At the r²SCAN level, Ge_Hg in cubic HgTe (space group F-43m) (1 out of 16) shows a theoretical widest gap near the Fermi level of 0.304 eV and a theoretical gap between filled and empty levels of 0.304 eV. As measured, undoped HgTe (F-43m) has a band gap of 0 eV (a semimetal, at an unstated temperature).

According to HSE12, Cu_Cd in CdCs2S2 (space group Ibam) (1 out of 6) has a theoretical widest gap near the Fermi level of 2.058 eV, a theoretical gap between filled and empty levels of 2.058 eV, a net spin moment of the cell of 1 μB and a largest spin moment on one atom of 0.578 μB.

At the DFT-LDA level, Na_Sr in AuAgSr2O4 (space group C2/m) (1 out of 6) shows a theoretical widest gap near the Fermi level of 1.402 eV and a theoretical gap between filled and empty levels of 0.000 eV.

According to HISS, wolframite-type MoNiO4 (remark: not the ground state) has a theoretical widest gap near the Fermi level of 3.921 eV, a theoretical gap between filled and empty levels of 3.921 eV and a largest spin moment on one atom of 1.773 μB. Experiment gives it a band gap of 1.7 eV (polycrystal, 295 K, optical reflectance edge). Experiment gives MoNiO4 (C2/m) an ordered moment of 1.62 μB (for Ni, 1.5 K, neutron powder diffraction).

According to HSE, V_Ca^{0} (site 1 of 3) in MgCa5S6 (space group C2/m) (36-site supercell) (remark: doubtful: the moment doesn't fit the electron count, so bands are partly filled on this k-mesh) has a theoretical widest gap near the Fermi level of 3.408 eV, a theoretical gap between filled and empty levels of 0.000 eV, a net spin moment of the cell of 1 μB and a largest spin moment on one atom of 0.154 μB.

At the r2SCAN+rVV10 level, S_O (site 2 of 3) in SnSr2O4 (space group P4_2/ncm) (1 out of 16) shows a theoretical widest gap near the Fermi level of 2.812 eV and a theoretical gap between filled and empty levels of 2.812 eV. Experiment gives undoped SnSr2O4 (Cmce) an optical gap of 4.6 eV (roughly, at an unstated temperature, by optical absorption).

According to HSE06+D3, ScSb3Se3Te3 (space group Cm) has a theoretical widest gap near the Fermi level of 0.632 eV and a theoretical gap between filled and empty levels of 0.632 eV.

At the HSE06+D3(BJ) level, Hg substituting for Ga (site 2 of 3) in In3Ga3SeTe5 (space group Cm) (1 in 9) shows a theoretical widest gap near the Fermi level of 0.761 eV and a theoretical gap between filled and empty levels of 0.000 eV.

At the HSE level, V_As^{0} in SnBePAs (space group Cc) (32-site supercell) shows a theoretical widest gap near the Fermi level of 0.706 eV and a theoretical gap between filled and empty levels of 0.000 eV.

According to HISS, Se substituting for S (4-fold site) in MgS2O7 (space group P-1) (1 in 8) has a theoretical widest gap near the Fermi level of 7.938 eV and a theoretical gap between filled and empty levels of 7.938 eV.

At the HSE level, As_S in HgAuRbS2 (space group P-1) (1 out of 12) shows a theoretical widest gap near the Fermi level of 1.311 eV, a theoretical gap between filled and empty levels of 0.917 eV and a largest spin moment on one atom of 0.257 μB.

At the DD-RSH-CAM level, V_O^{0} (next to 1 Cu) in CuYO3 (space group Pnma) (40-site supercell) (remark: doubtful: a hybrid seldom loses a moment, so this one has probably kept a false state from its start) shows a theoretical widest gap near the Fermi level of 1.317 eV, a theoretical gap between filled and empty levels of 0.661 eV, a net spin moment of the cell of 0.000 μB and a largest spin moment on one atom of 0.839 μB.